First-principles data

formula	space group	system	functional	remark	atomic volume [Å^3/atom]	measured
Zr2Fe	Cmcm	-	MACE-MPA-0 (machine-learned potential)	-	18	Zr2Fe (I4/mcm): volume 19.01 Å³/atom (diffraction)
Cs3RbLi2P2	Pm	-3% [100] uniaxial strain	rev-vdW-DF2	-	35	-
Hf3Rh	Fm-3m	-	r²SCAN	-	19	-
CdGa4Bi4Se	R3m	-	r2SCAN+SOC	-	32	-
TaTiSiC3	P3m1	-	HSE06	-	12	-
Ta3IrGa5	P-62m	-	LDA	-	15	-
VWPt2	Cmmm	-	HISS+SOC	-	14	-
Sc2Se3	C2/c	-	LDA	-	22	-
HfPtS4	P-3m1	-1% biaxial strain in the (0001) plane	SevenNet-0+D3(BJ) (machine-learned potential)	-	19	-
LaAgIn2	R3m	-	r2SCAN+SOC	-	25	-
Tl2Sn2S3	C2/m	-	PBEsol	-	26	-
YIrCoO6	P312	-	MACE-MPA-0 (machine-learned potential)	not the ground state	12	-
HgInAsSe	Cm	-	HSEsol	-	28	-
TiP	Fm-3m	-	HISS	-	15	-
GaAl5	P-3m1	-	PET-MAD-S 1.6 (machine-learned potential)	-	16	-
Ru	R-3m	-	SOGGA	-	13	Ru (P63/mmc): volume 13.57 Å³/atom (diffraction)
MgPb4Se2Te3	R3m	-	OFR2	-	39	-
BaPb2F6	Immm	-	optB88-vdW	-	19	-
RbAlSe2	I4/mcm	-	r²SCAN	-	28	-
SrCaMgSe3	C2/c	-	PET-OMat-S (machine-learned potential)	-	26	-
NbNi	P4/mmm	-	r²SCAN	-	14	-
Fr2LuAgBr6	Fm-3m	-	OFR2	-	34	-
HfSnSe2Te2	C2/m	-	PBEsol	-	28	-
GaAsO4	Cmmm	-	PET-OMAD-S (machine-learned potential)	-	10	GaAsO4 (P3121): volume 13.63 Å³/atom (293 K, diffraction)